DFT results

crystal	symmetry	theory	remark	E_form [eV atom⁻¹]	measured
Hf2Sn3S7Se3	P3m1	PBE+D3(BJ)	-	-0.92	-
orthorhombic ZnSiN2	Pna21	PBEsol	-	-0.93	-
monoclinic Al1 As3 Ga4 Sb2	Cm, #8	PBE	-	-0.27	-
orthorhombic Ge1 S1 Sc2 Se1 Te2	Imm2, #44	PET-OMAD-S (machine-learned potential)	-	-1.01	-
monoclinic zirconium trisulfide (ZrS3)	P21/m, #11	MACE-MPA-0+D3(BJ) (machine-learned potential)	-	-1.36	formation enthalpy = -619.8 kJ/mol (powder, assessed value from Chemical Thermodynamics of Zirconium)
Cs3Cd2PbF9	P-3m1	PW91	-	-2.66	-
Al2SiO5	Pnnm	SevenNet-0+D3(BJ) (machine-learned potential)	-	-3.02	formation enthalpy = -2590 kJ/mol (andalusite, 298 K, assessed for consistency with phase equilibria)
rhombohedral Al4 Cd2 O1 S7	R3m, #160	LDA	doubtful: it includes the strain energy of another functional's geometry	-1.24	-
Sc2Zn2InGaO8	Cm	r2SCAN	-	-2.41	-
monoclinic Ba2 Hf1 O12 Sc4 Zr1	Pm, #6	MACE-MPA-0 (machine-learned potential)	-	-3.41	-
Sn2PbSi3Ge6	Cm	BLYP	doubtful: it includes the strain energy of another functional's geometry	0.17	-
rhombohedral Hf1 Si2 Ta1	R-3m, #166	MACE-MPA-0 (machine-learned potential)	-	-0.36	-